DFT results

r2SCAN meta-GGA predicts that ZrCu (Pm-3m) has a stiffness matrix element C44 of 46.24 GPa. r2SCAN meta-GGA predicts that CsRbZrF6 (P-3m1) (-0.75% uniaxial strain along [1-100]) has a calculated minimum vertical band gap of 7.597 eV. GGA-PBEsol gives Ca2CuO2Cl2 (I4/mmm, No. 139) (+2.4% (001) biaxial strain, out-of-plane dimension fixed) a calculated bandgap energy of 0.00 eV. As measured, unstrained Ca2CuO2Cl2 (I4/mmm) has a band gap of 2.0 eV (single crystal, 77 K, scanning tunnelling spectroscopy). GGA-PBE gives Cd2TiGeO6 (R3, No. 146) (+2% equibiaxial strain in (0001)) a strain-induced change in total energy of 9.345 meV/atom and an average in-plane stress (tensile positive) of 6.278 GPa. GGA-PBE gives Zn2SnGeN4 (Pc) (remark: doubtful: the differences between the cells may be largely numerical noise or rounding) a harmonic mean of the directional hole effective masses of 0.274 m_e. PBE+D3(BJ) predicts that NbWS3Se (P3m1, No. 156) (-0.8% equibiaxial strain in (0001)) has a unit-cell edge length a of 3.229 Å, a c of 12.14 Å, a density of 6.846 g/cm3, a mean nearest-neighbor separation of 2.451 Å, a minimum first-shell distance around S of 2.411 Å and a distance from sulfur to the furthest atom in its first coordination sphere of 2.451 Å. PBE+D4 predicts that β′-AuZn has a stiffness matrix element C44 of 57.73 GPa and a Poisson's ratio (Hill) of 0.415. When it is measured, the C44 is 66.6 GPa (single crystal, 0 K, resonant ultrasound spectroscopy). HSE06@PBE predicts that Ca4P2O (I4/mmm, No. 139) has a calculated bandgap energy of 2.14 eV.